Relaxed structures from a DFT study of Ta on Be's site in BeO (P63mc)

They can include metastable forms and reference structures, such as a clean host or a free molecule. Learned potentials proposed many of the starting structures, and made any amorphous part.

A periodic cell (Be51O52Ta, charge -3), relaxed in r2SCAN with forces of up to 0.53 eV/Å left:
104
Lattice="6.7271 6.991 0 -2.6908 9.3213 0 4.0363 2.3303 8.741" pbc="T T T"
Be 1.376 4.005 0.081
Be 5.292 6.131 0.079
Be -1.272 8.448 0.102
Be 3.914 8.527 0.102
Be 0.124 10.82 0.082
Be 5.35 11.007 0.103
O 4.037 3.877 1.623
O 2.683 6.248 1.614
O 2.699 10.852 1.611
O 4.053 13.216 1.611
O 1.372 3.93 1.701
O 0.006 6.204 1.651
O 5.399 6.181 1.701
O -1.341 8.492 1.732
O 1.327 8.543 1.651
O 3.991 8.569 1.737
O 0.044 10.864 1.701
O 5.339 10.908 1.738
O 6.731 8.552 1.808
Be 2.668 3.087 2.139
Be 4.024 5.474 2.121
Be 2.734 12.401 2.084
Be 1.352 5.461 2.209
Be 0.006 7.752 2.233
Be 2.668 7.78 2.218
Be 5.379 7.771 2.213
Be -1.343 10.083 2.22
Be 1.364 10.088 2.206
Be 4.021 10.11 2.231
Be 6.723 10.113 2.214
Be 5.381 12.449 2.216
Be 4.038 14.736 2.224
O 2.628 3.071 3.705
O 4.019 5.509 3.686
O 2.76 12.382 3.662
O 1.347 5.454 3.827
O 0.009 7.763 3.836
O 2.684 7.777 3.833
O 8.071 7.753 3.848
O 1.357 10.092 3.826
O 5.391 12.435 3.831
O 4.031 14.744 3.842
Be 4.042 3.879 3.944
O 5.372 7.773 3.855
O 4.041 10.092 3.855
O 6.713 10.118 3.855
Be 1.345 3.897 4.356
Be 2.686 6.221 4.362
Be 5.378 6.21 4.352
Be 1.339 8.543 4.446
Be 4.027 8.54 4.393
Be 6.732 8.546 4.375
Be -0.002 10.867 4.353
Be 2.69 10.874 4.355
Be 5.38 10.889 4.392
Be 4.037 13.198 4.359
Be 6.731 13.216 4.446
Be 5.386 15.525 4.445
O 4.059 3.879 5.388
O 2.745 6.215 5.957
O 5.361 6.234 5.956
O 1.364 8.449 6.003
O 4.04 8.545 6.024
O 6.725 8.555 6.018
O 9.396 8.586 5.952
O 2.72 10.883 5.957
O 5.376 10.871 6.023
O 8.073 10.85 5.956
O 4.009 13.155 5.958
O 6.623 13.243 5.997
O 5.455 15.598 6.004
Be 2.935 3.234 6.337
Be 4.046 5.17 6.341
Be 2.467 12.557 6.358
Be 2.661 7.748 6.528
Be 5.384 7.744 6.532
Be 8.101 7.752 6.518
Be 4.012 10.108 6.542
Be 6.753 10.121 6.535
Be 5.383 12.461 6.523
Be 6.727 14.757 6.491
Be 6.179 5.114 6.746
Be 1.342 10.724 6.741
Be 8.671 12.09 6.764
O 8.036 7.694 8.209
O 2.645 7.836 8.211
O 5.43 7.818 8.197
O 4.049 10.028 8.212
O 6.658 10.127 8.203
O 5.462 12.428 8.205
O 6.729 14.755 8.209
Ta 4.019 3.891 8.265
O 6.674 5.386 8.275
O 8.147 12.406 8.277
O 8.057 17.157 8.267
O 3.029 12.217 8.443
O 4.031 5.84 8.457
O 9.06 9.905 8.455
Be 4.046 8.517 8.721
Be 6.737 8.579 8.7
Be 5.349 10.875 8.721
Be 6.777 13.194 8.676
Be 5.359 15.49 8.674
Be 8.053 15.58 8.681

A periodic cell (Be51O52Ta, charge -2, atomic moments summing to 0.7 μB), relaxed in r2SCAN:
104
Lattice="6.7271 6.991 0 -2.6908 9.3213 0 4.0363 2.3303 8.741" pbc="T T T"
Be 1.408 3.948 0.001
Be -1.425 8.6 0.008
Be 0.141 10.893 0.02
Be 2.755 10.863 0.006
Be 5.312 6.081 0.081
Be 3.832 8.536 0.082
O 0.002 6.206 1.648
O 5.393 10.874 1.645
O 1.364 3.881 1.659
O 4.041 3.862 1.663
O 2.689 6.218 1.653
O 5.361 6.172 1.706
O -1.351 8.543 1.663
O 1.312 8.547 1.659
O 6.678 8.54 1.745
O 3.978 8.558 1.698
O 0.011 10.884 1.668
O 2.703 10.867 1.661
O 4.046 13.187 1.652
Be 2.702 3.103 2.218
Be 1.345 5.434 2.184
Be 4.024 5.424 2.202
Be -0.017 7.766 2.188
Be 2.657 7.769 2.209
Be 5.363 7.765 2.192
Be -1.385 10.106 2.162
Be 1.34 10.092 2.204
Be 4.043 10.1 2.2
Be 6.725 10.075 2.179
Be 2.707 12.419 2.188
Be 5.392 12.422 2.18
Be 4.038 14.748 2.181
O 1.356 5.431 3.825
O 4.039 5.461 3.816
O -0.006 7.752 3.824
O 2.686 7.769 3.828
O 5.368 7.776 3.843
O 8.067 7.762 3.828
O 1.343 10.093 3.834
O 4.047 10.096 3.832
O 6.731 10.103 3.838
O 2.726 12.418 3.808
O 5.409 12.416 3.818
O 4.048 14.757 3.821
O 2.718 3.118 3.872
Be 1.35 3.876 4.384
Be 4.106 3.92 4.404
Be 2.694 6.22 4.361
Be 5.404 6.231 4.36
Be 1.339 8.54 4.422
Be 4.028 8.543 4.377
Be 6.727 8.547 4.364
Be -0.006 10.862 4.386
Be 2.685 10.864 4.365
Be 5.383 10.874 4.376
Be 4.074 13.206 4.359
Be 6.748 13.198 4.384
Be 5.394 15.53 4.365
O 4.412 4.122 5.921
O 2.715 6.214 5.977
O 5.477 6.318 5.985
O 1.347 8.426 5.976
O 4.032 8.546 6.019
O 9.309 8.499 5.979
O 6.721 8.564 6.023
O 2.713 10.884 5.963
O 5.348 10.872 6.017
O 7.986 10.862 6.002
O 4.184 13.227 5.967
O 6.779 13.166 6.02
O 5.405 15.51 6.004
Be 4.105 5.565 6.467
Be 2.653 7.788 6.533
Be 2.825 12.416 6.5
Be 4.072 14.752 6.526
Be 6.781 14.75 6.535
Be 8.054 7.707 6.56
Be 5.396 7.809 6.559
Be 3.985 10.094 6.564
Be 6.662 10.104 6.562
Be 5.445 12.429 6.56
Be 8.149 12.38 6.559
Be 9.133 9.95 6.711
Be 1.289 10.815 6.805
O 4.122 5.753 8.104
O 3.144 12.342 8.092
Ta 3.88 3.699 8.178
O 6.746 5.422 8.197
O 8.007 7.634 8.214
O 2.675 7.778 8.201
O 5.408 7.821 8.214
O 3.984 10.059 8.207
O 6.561 10.114 8.213
O 5.506 12.43 8.221
O 8.135 12.396 8.225
O 6.737 14.713 8.212
O 8.013 16.992 8.241
O 8.831 9.797 8.312
Be 4.026 8.548 8.726
Be 6.728 8.558 8.735
Be 5.285 10.88 8.736
Be 9.457 13.248 8.734
Be 5.385 15.476 8.74
Be 8.07 15.504 8.712

A periodic cell (Be51O52Ta, charge -2, atomic moments summing to 1.9 μB), relaxed in r2SCAN with forces of up to 0.53 eV/Å left:
104
Lattice="6.7271 6.991 0 -2.6908 9.3213 0 4.0363 2.3303 8.741" pbc="T T T"
Be 0.084 10.883 0
Be 2.695 10.891 0.01
Be 1.335 13.158 0.003
Be 5.369 6.113 0.065
Be 3.931 8.596 0.063
O 1.363 3.888 1.657
O 4.031 3.862 1.669
O 0.004 6.208 1.65
O 2.698 6.228 1.663
O 5.367 6.167 1.708
O -1.351 8.538 1.657
O 1.311 8.554 1.661
O 3.982 8.565 1.707
O -0.002 10.88 1.661
O 2.685 10.88 1.671
O 5.388 10.875 1.657
O 4.039 13.188 1.658
O 6.694 8.527 1.799
Be 2.692 3.103 2.214
Be 1.351 5.438 2.178
Be 4.027 5.424 2.201
Be -0.016 7.766 2.175
Be 2.663 7.78 2.195
Be 5.363 7.767 2.185
Be -1.374 10.098 2.181
Be 1.333 10.1 2.193
Be 4.042 10.105 2.193
Be 6.723 10.078 2.18
Be 2.695 12.426 2.197
Be 5.393 12.416 2.169
Be 4.04 14.752 2.18
O 1.356 5.437 3.825
O 4.039 5.455 3.834
O 0.007 7.765 3.83
O 2.678 7.779 3.838
O 8.079 7.763 3.847
O 1.339 10.101 3.834
O 4.045 10.104 3.837
O 6.733 10.111 3.847
O 2.721 12.425 3.829
O 5.411 12.425 3.816
O 4.057 14.761 3.82
O 2.714 3.118 3.875
O 5.363 7.777 3.851
Be 4.08 13.213 4.345
Be 1.351 3.882 4.394
Be 4.089 3.913 4.424
Be 2.689 6.224 4.359
Be 5.407 6.235 4.353
Be 4.032 8.549 4.378
Be 1.342 8.551 4.383
Be 6.727 8.553 4.365
Be -0.007 10.881 4.397
Be 2.692 10.868 4.355
Be 5.388 10.88 4.373
Be 6.748 13.203 4.372
Be 5.396 15.537 4.369
O 4.36 4.066 5.977
O 2.698 6.244 5.973
O 5.481 6.306 5.969
O 4.038 8.549 6.026
O 9.367 8.498 6.011
O 1.345 8.554 6.013
O 6.734 8.572 6.023
O 2.695 10.856 5.97
O 5.355 10.888 6.014
O 8.007 10.869 6.009
O 4.168 13.227 5.957
O 6.775 13.203 6.005
O 5.408 15.518 6.004
Be 4.109 5.578 6.47
Be 2.847 12.41 6.464
Be 4.068 14.759 6.532
Be 8.054 7.727 6.579
Be 2.682 7.778 6.567
Be 5.411 7.808 6.569
Be 4.015 10.097 6.569
Be 6.68 10.119 6.582
Be 1.318 10.152 6.578
Be 5.442 12.441 6.564
Be 8.137 12.39 6.578
Be 6.75 14.75 6.557
Be 9.164 9.956 6.771
O 3.087 12.311 8.049
O 4.166 5.839 8.054
O 6.74 5.417 8.191
O 8.007 7.627 8.209
O 2.671 7.768 8.205
O 5.434 7.852 8.216
O 3.988 10.056 8.204
O 6.565 10.148 8.211
O 5.453 12.448 8.22
O 8.004 12.481 8.2
O 6.715 14.74 8.213
O 8.04 16.965 8.197
Ta 3.882 3.79 8.288
O 8.793 9.748 8.299
Be 5.462 6.305 8.737
Be 4.029 8.536 8.726
Be 6.76 8.598 8.734
Be 2.604 10.905 8.717
Be 5.293 10.889 8.734
Be 9.446 13.124 8.719
Be 8.075 15.481 8.737

A periodic cell (Be111O112Ta, charge -2, atomic moments summing to 0.7 μB), relaxed in r2SCAN with forces of up to 0.29 eV/Å left:
224
Lattice="-1.3454 11.6517 -4.3705 -9.4179 6.991 4.3705 9.4179 -2.3303 8.741" pbc="T T T"
O -1.348 8.524 -2.716
O -2.717 10.823 -2.656
O 0.002 10.876 -2.708
O -4.1 13.219 -2.662
Be -1.344 10.087 -2.192
Be -2.713 12.418 -2.176
O 0.077 3.45 -0.643
O -1.364 5.49 -0.539
O -2.688 7.775 -0.534
O 0.004 7.785 -0.535
O -4.046 10.088 -0.521
O -1.344 10.095 -0.529
O 1.344 10.101 -0.539
O -5.391 12.429 -0.521
O -2.712 12.418 -0.51
O -6.716 14.762 -0.537
Be -1.327 3.94 -0.005
Be -2.695 6.23 0
Be 0.012 6.236 -0.009
Be -4.027 8.54 0.003
Be -1.342 8.55 -0.004
Be 1.349 8.555 -0.005
Be -5.376 10.879 0.006
Be -2.693 10.871 -0.001
Be -0.004 10.879 -0.01
Be 2.685 10.873 -0.006
Be -6.724 13.223 0.001
Be -4.038 13.21 0.004
Be -1.352 13.202 -0.014
Be -8.078 15.537 -0.011
O -1.348 3.894 1.646
O 1.352 3.885 1.649
O 0.003 6.212 1.649
O -1.329 8.543 1.649
O 1.336 8.54 1.648
O -6.564 8.593 1.599
O -3.978 8.551 1.647
O -5.336 10.908 1.648
O -2.678 10.879 1.649
O -0.014 10.875 1.642
O 2.639 10.876 1.639
O -7.969 11.006 1.609
O -4.026 13.226 1.649
O -1.344 13.21 1.644
O -6.695 13.257 1.647
O -5.373 15.555 1.647
O -4.041 3.889 1.651
O -5.366 6.215 1.653
O -2.684 6.216 1.654
O 2.692 6.208 1.657
O 3.999 8.528 1.661
O -9.411 13.218 1.65
O -8.07 15.54 1.652
O -0.053 1.547 1.753
Be 1.309 0.788 2.153
Be -2.697 3.115 2.196
Be -0.012 3.084 2.173
Be 2.687 3.098 2.182
Be -4.036 5.44 2.188
Be -1.341 5.436 2.185
Be 1.346 5.428 2.186
Be 4.034 5.408 2.183
Be -5.318 7.778 2.191
Be -2.664 7.768 2.187
Be 0.003 7.763 2.184
Be 2.676 7.756 2.191
Be -6.684 10.126 2.157
Be -4.013 10.105 2.183
Be -1.346 10.101 2.182
Be 1.314 10.098 2.181
Be 3.952 10.088 2.194
Be -2.684 12.437 2.183
Be -0.005 12.431 2.183
Be -8.031 12.492 2.186
Be -5.364 12.454 2.182
Be -9.419 14.768 2.178
Be -6.715 14.79 2.185
Be -4.031 14.773 2.188
Be -8.077 17.098 2.172
O -7.621 7.701 3.722
O 1.345 0.772 3.84
O 4.039 0.77 3.838
O -2.685 3.116 3.846
O -0.005 3.114 3.847
O 2.68 3.088 3.836
O 5.375 3.081 3.84
O -6.709 5.399 3.835
O -4.017 5.435 3.837
O -1.338 5.436 3.837
O 1.338 5.425 3.836
O 4.007 5.378 3.834
O 5.294 7.614 3.844
O 2.66 7.742 3.837
O -5.238 7.775 3.841
O -2.644 7.764 3.838
O 0.002 7.759 3.834
O -6.682 10.137 3.822
O -4.015 10.105 3.833
O -1.354 10.098 3.831
O 1.286 10.092 3.828
O 3.847 10.095 3.841
O -5.369 12.447 3.831
O -2.698 12.428 3.818
O 0.004 12.427 3.818
O -8.021 12.521 3.84
O -6.714 14.789 3.838
O -4.043 14.764 3.824
O 6.136 9.792 3.945
Be 2.684 1.539 4.366
Be 5.39 1.536 4.382
Be 4.025 3.848 4.37
Be -4.033 3.891 4.369
Be -1.339 3.888 4.381
Be 1.339 3.871 4.371
Be 5.356 6.131 4.371
Be -5.381 6.216 4.356
Be -2.678 6.213 4.375
Be 0.003 6.208 4.374
Be 2.686 6.192 4.366
Be -8.116 6.274 4.373
Be -3.969 8.549 4.378
Be -1.328 8.547 4.372
Be 1.337 8.54 4.366
Be 4.013 8.518 4.363
Be -6.573 8.578 4.379
Be -5.356 10.893 4.362
Be -2.687 10.886 4.375
Be -0.026 10.884 4.374
Be 2.597 10.882 4.378
Be -8.011 10.958 4.365
Be -6.699 13.244 4.375
Be -4.024 13.208 4.368
Be -1.348 13.203 4.419
Be 1.332 13.211 4.372
Be -5.374 15.546 4.379
Be -2.689 15.529 4.392
Be 6.654 8.399 4.452
Be 5.166 10.857 4.458
O 6.612 -0.797 6.001
O 2.69 1.55 6.016
O 5.39 1.538 6.031
O -1.339 3.897 6.032
O 1.349 3.878 6.017
O 4.036 3.862 6.019
O 6.721 3.876 6.018
O -5.378 6.217 6.018
O -2.677 6.213 6.028
O 0.01 6.214 6.02
O 2.701 6.205 6.011
O 5.374 6.184 6.03
O -4.02 8.535 6.03
O -1.339 8.538 6.015
O 1.354 8.541 6.009
O 4.031 8.54 6.021
O -6.71 8.551 6.027
O -2.705 10.835 6.016
O 0.004 10.846 6.013
O -5.382 10.857 6.016
O 2.664 10.881 6.028
O -1.355 13.059 5.974
O -4.057 13.157 6.008
O 1.341 13.201 6.013
O -2.814 15.474 5.984
Be 8.071 3.12 6.546
Be 0.01 7.774 6.549
Be 2.693 7.762 6.546
Be -1.345 10.098 6.544
Be -2.662 12.423 6.538
Be -0.041 12.441 6.537
Be 6.783 0.718 6.568
Be 4.035 0.775 6.555
Be 0.001 3.105 6.568
Be 2.69 3.097 6.555
Be 5.387 3.087 6.555
Be -4.032 5.447 6.554
Be -1.326 5.446 6.588
Be 1.358 5.431 6.555
Be 4.041 5.414 6.554
Be 6.729 5.429 6.553
Be 5.363 7.742 6.575
Be -5.377 7.764 6.557
Be -2.68 7.764 6.561
Be -4.033 10.084 6.557
Be 1.333 10.1 6.553
Be 4.002 10.093 6.58
Be 2.674 12.437 6.556
Be -4.068 14.682 6.568
Be -1.401 15.491 6.809
O 4.024 0.783 8.207
O 6.737 0.757 8.226
O -0.002 3.106 8.204
O 2.699 3.102 8.195
O 5.386 3.103 8.208
O -4.036 5.439 8.198
O 1.382 5.434 8.174
O 4.059 5.423 8.191
O -1.313 5.458 8.243
O -2.684 7.761 8.204
O 0.018 7.809 8.171
O 2.705 7.776 8.185
O -1.343 10.098 8.193
O 1.356 10.117 8.192
O -2.708 12.375 8.206
O 0.009 12.405 8.203
O -1.384 14.658 8.24
Be 5.379 1.556 8.741
Be 1.342 3.877 8.736
Be 4.035 3.88 8.746
Be 2.727 6.222 8.73
Be -1.339 8.55 8.717
Be 1.375 8.574 8.727
Be -2.693 10.853 8.734
Be 0.007 10.876 8.731
Be -1.35 13.16 8.704
Be -2.684 6.205 8.754
Be 0.077 6.263 8.773
O 1.387 3.903 10.338
O 0.385 6.477 10.293
O -1.349 8.575 10.347
Be 0.067 7.915 10.835
Be 2.666 3.105 10.934
Be 1.488 5.442 10.868
Be -1.646 5.282 11.081
Ta -0.164 6.032 12.55

A periodic cell (Be51O52Ta, charge -2, atomic moments summing to 0.7 μB), relaxed in r2SCAN with forces of up to 0.47 eV/Å left:
104
Lattice="6.7271 6.991 0 -2.6908 9.3213 0 4.0363 2.3303 8.741" pbc="T T T"
Be 5.299 6.103 0.037
Be -1.311 8.472 0.045
Be 0.074 10.833 0.021
Be 1.408 4.016 0.059
Be 3.913 8.502 0.088
Be 5.335 11.037 0.126
O 4.042 3.873 1.631
O 2.689 6.246 1.627
O 2.695 10.851 1.615
O 4.049 13.222 1.623
O 1.38 3.934 1.696
O 0.002 6.214 1.654
O 5.395 6.198 1.676
O -1.347 8.518 1.694
O 1.329 8.544 1.656
O 4.009 8.553 1.719
O 0.018 10.858 1.659
O 5.339 10.921 1.753
O 6.755 8.562 1.859
Be 2.668 3.086 2.139
Be 4.03 5.465 2.136
Be 2.731 12.402 2.102
Be 1.353 5.464 2.208
Be -0.003 7.763 2.214
Be 2.672 7.776 2.214
Be 5.392 7.779 2.219
Be -1.339 10.09 2.227
Be 1.353 10.096 2.186
Be 4.023 10.106 2.228
Be 6.73 10.124 2.227
Be 5.381 12.459 2.231
Be 4.034 14.752 2.205
O 2.631 3.064 3.718
O 4.025 5.479 3.723
O 2.765 12.385 3.684
O 1.345 5.458 3.83
O 0.003 7.778 3.846
O 2.675 7.782 3.842
O 1.353 10.103 3.825
O 5.389 12.447 3.848
O 4.032 14.751 3.835
O 8.081 7.742 3.873
O 5.363 7.77 3.862
O 4.032 10.094 3.862
O 6.713 10.126 3.866
Be 4.047 3.851 4.012
Be 1.342 3.903 4.354
Be 2.684 6.218 4.366
Be 5.369 6.211 4.355
Be 4.025 8.546 4.394
Be 1.337 8.555 4.393
Be 6.727 8.551 4.37
Be -0.002 10.874 4.362
Be 2.69 10.892 4.374
Be 5.376 10.893 4.391
Be 4.029 13.197 4.366
Be 6.733 13.214 4.442
Be 5.374 15.522 4.407
O 4.075 3.781 5.475
O 2.743 6.242 5.957
O 5.385 6.217 5.971
O 9.413 8.533 5.989
O 1.336 8.56 6.026
O 4.028 8.552 6.031
O 6.721 8.557 6.02
O 8.078 10.845 5.959
O 2.686 10.875 6.004
O 5.37 10.882 6.025
O 4.012 13.195 5.992
O 6.636 13.263 6.003
O 5.35 15.54 6.039
Be 2.837 3.203 6.368
Be 4.088 5.142 6.357
Be 2.682 7.745 6.543
Be 5.369 7.75 6.537
Be 8.068 7.773 6.544
Be 1.34 10.145 6.544
Be 6.742 10.127 6.538
Be 5.393 12.457 6.529
Be 2.56 12.57 6.508
Be 6.714 14.731 6.536
Be 4.015 10.121 6.552
Be 3.966 14.723 6.556
Be 8.712 12.093 6.783
O 6.699 5.407 8.232
O 8.02 7.677 8.206
O 2.636 7.85 8.206
O 5.422 7.839 8.192
O 4.039 10.057 8.212
O 6.649 10.127 8.202
O 5.438 12.425 8.2
O 6.728 14.746 8.209
O 8.047 17.115 8.214
Ta 3.913 4.004 8.328
O 9.025 9.847 8.305
O 2.94 12.25 8.291
O 8.153 12.4 8.286
O 4.034 5.91 8.456
Be 4.042 8.541 8.73
Be 6.728 8.578 8.714
Be 5.346 10.878 8.731
Be 6.766 13.181 8.694
Be 5.361 15.487 8.72
Be 8.049 15.574 8.719

A periodic cell (Be111O112Ta, charge -3), relaxed in r2SCAN with forces of up to 0.11 eV/Å left:
224
Lattice="-1.3454 11.6517 -4.3705 -9.4179 6.991 4.3705 9.4179 -2.3303 8.741" pbc="T T T"
O -1.344 8.527 -2.714
O -2.697 10.812 -2.612
O 0.008 10.809 -2.61
O -4.095 13.231 -2.615
Be -2.706 12.42 -2.154
Be -1.347 10.063 -2.128
O -1.391 5.511 -0.529
O -2.701 7.789 -0.535
O 0.003 7.781 -0.529
O -4.054 10.088 -0.518
O -1.346 10.088 -0.49
O 1.361 10.09 -0.507
O -5.405 12.421 -0.519
O -2.712 12.418 -0.495
O -6.72 14.742 -0.536
O -0.001 3.508 -0.234
Be -2.717 6.248 -0.009
Be 0 6.224 -0.013
Be -1.349 8.544 0.008
Be 1.356 8.546 0.004
Be -4.053 8.551 0.006
Be -2.709 10.868 0.023
Be 0.006 10.872 0.015
Be -6.733 13.194 0.008
Be -4.056 13.195 0.019
Be -1.35 13.199 -0.004
Be -8.06 15.5 -0.005
Be -5.391 15.535 0.003
Be -1.392 4.012 0.116
Be 1.39 4.011 0.118
Be -5.404 10.865 0.065
Be -9.332 17.765 0.121
O -5.387 6.217 1.645
O -6.724 8.514 1.572
O -4.039 8.546 1.644
O 1.351 8.546 1.648
O 4.044 8.553 1.643
O -8.099 10.898 1.573
O -5.299 10.925 1.633
O 2.696 10.875 1.649
O -9.418 13.206 1.649
O -6.729 13.208 1.65
O -1.349 13.2 1.646
O -5.39 15.542 1.645
O -4.056 3.897 1.65
O -2.705 6.233 1.652
O 0.001 6.218 1.653
O 2.705 6.233 1.653
O -1.342 8.541 1.651
O -2.673 10.869 1.66
O 0.005 10.869 1.656
O -4.037 13.223 1.655
O -8.066 15.518 1.661
O -0.001 1.549 1.813
O -1.401 3.926 1.754
O 1.398 3.924 1.756
Be 1.358 0.768 2.216
Be -2.729 3.124 2.233
Be -0.002 3.118 2.201
Be 2.726 3.122 2.235
Be -4.058 5.446 2.172
Be 4.058 5.443 2.17
Be -1.362 5.465 2.21
Be 1.363 5.464 2.211
Be -5.419 7.788 2.17
Be -2.707 7.783 2.173
Be 0.005 7.774 2.172
Be 2.715 7.784 2.172
Be -4.075 10.117 2.171
Be -1.346 10.105 2.179
Be 1.357 10.112 2.176
Be 4.077 10.123 2.174
Be -8.075 12.391 2.172
Be -5.386 12.389 2.173
Be -2.698 12.428 2.18
Be -0.002 12.432 2.186
Be -9.419 14.744 2.182
Be -6.725 14.745 2.186
Be -4.041 14.755 2.172
Be -8.058 17.066 2.225
Be -7.312 9.763 2.4
O 5.387 3.114 3.825
O -6.692 5.362 3.84
O -4.035 5.434 3.824
O 4.034 5.418 3.819
O -1.348 5.461 3.843
O 1.351 5.458 3.844
O 5.346 7.696 3.836
O -5.303 7.771 3.838
O -2.676 7.779 3.813
O 0.006 7.781 3.815
O 2.693 7.774 3.813
O -4.039 10.101 3.835
O -1.35 10.11 3.822
O 1.325 10.109 3.817
O 3.956 10.107 3.838
O -5.383 12.428 3.84
O -2.699 12.431 3.819
O 0.004 12.43 3.823
O -8.028 12.502 3.843
O -6.712 14.779 3.837
O -4.046 14.752 3.812
O 1.359 0.766 3.874
O 4.052 0.762 3.851
O -2.709 3.111 3.865
O 0 3.119 3.854
O 2.708 3.103 3.867
Ta -9.416 8.544 3.904
O -6.769 10.076 3.919
O -7.729 7.567 4.129
O 6.383 9.899 4.131
Be -2.706 6.23 4.343
Be 0.002 6.23 4.35
Be 2.712 6.225 4.343
Be -1.348 8.563 4.335
Be 1.359 8.562 4.334
Be -5.391 10.87 4.344
Be 4.054 -0.775 4.386
Be 2.707 1.541 4.39
Be 5.401 1.552 4.424
Be -1.35 3.879 4.353
Be 1.352 3.876 4.355
Be 4.049 3.875 4.381
Be -5.382 6.211 4.358
Be 5.373 6.182 4.359
Be 4.039 8.549 4.357
Be -4.008 8.555 4.361
Be -2.701 10.889 4.362
Be -0.011 10.89 4.364
Be 2.657 10.885 4.361
Be -6.701 13.236 4.365
Be -4.032 13.207 4.36
Be -1.347 13.216 4.411
Be -5.363 15.551 4.364
Be 6.642 8.444 4.491
Be -6.599 8.519 4.49
Be 5.253 10.851 4.491
O -2.718 15.553 5.94
O 2.674 1.546 6.026
O 5.294 1.612 5.993
O -1.351 3.87 5.975
O 1.35 3.866 5.976
O 4.029 3.905 6.018
O 6.726 3.884 6.011
O -5.391 6.215 6.021
O -2.72 6.23 5.966
O 0.001 6.224 5.976
O 2.72 6.232 5.966
O 5.381 6.203 6.018
O -4.029 8.548 6.015
O -1.361 8.563 5.959
O 1.37 8.562 5.959
O 4.045 8.552 6.014
O -5.368 10.883 6.019
O -2.703 10.863 6.006
O 0.008 10.859 6.005
O 2.677 10.883 6.017
O -1.346 13.101 5.982
O -4.032 13.21 6.005
O 1.34 13.205 6.009
O -6.671 8.568 6.126
Be 0.003 7.828 6.449
Be 4.074 0.798 6.54
Be 0 3.101 6.533
Be 2.7 3.097 6.539
Be 5.385 3.072 6.538
Be 8.071 3.071 6.539
Be -4.046 5.442 6.542
Be -1.391 5.419 6.451
Be 1.395 5.417 6.451
Be 4.044 5.434 6.546
Be 6.726 5.424 6.548
Be -2.691 7.78 6.535
Be 2.699 7.776 6.533
Be -1.351 10.116 6.53
Be 1.342 10.109 6.54
Be 2.675 12.437 6.547
Be -2.658 12.452 6.528
Be -0.035 12.452 6.531
Be -3.996 14.78 6.538
Be 5.366 7.749 6.597
Be -5.355 7.766 6.597
Be -4.029 10.103 6.553
Be 4.008 10.097 6.596
Be 7.32 0.439 6.772
Be -1.345 15.439 6.771
O -1.414 5.404 8.023
O 1.415 5.4 8.024
O 0.001 7.856 8.021
O 4.038 0.779 8.206
O 0 3.107 8.164
O 2.702 3.095 8.181
O 5.38 3.11 8.209
O -4.044 5.44 8.181
O 4.049 5.433 8.186
O -2.684 7.773 8.164
O 2.686 7.768 8.165
O -1.349 10.119 8.175
O 1.343 10.116 8.183
O -2.689 12.43 8.201
O -0.002 12.429 8.206
O 6.767 0.756 8.287
Be 0.002 6.22 8.283
O -1.345 14.804 8.289
Be 2.689 1.557 8.732
Be 5.388 1.551 8.712
Be -1.341 3.886 8.696
Be 1.345 3.883 8.696
Be 4.029 3.883 8.732
Be -2.684 6.223 8.7
Be 2.688 6.216 8.699
Be 1.344 8.547 8.699
Be -1.344 8.552 8.697
Be -2.688 10.876 8.732
Be -0.005 10.875 8.732
Be -1.346 13.214 8.714
O 0.003 6.22 9.739
O 1.374 3.897 10.312
O -2.691 6.186 10.313
O -1.317 8.569 10.312
Be -1.113 5.572 10.691
Be 1.118 5.572 10.691
Be 0.002 7.506 10.692
Be 2.653 3.125 10.909
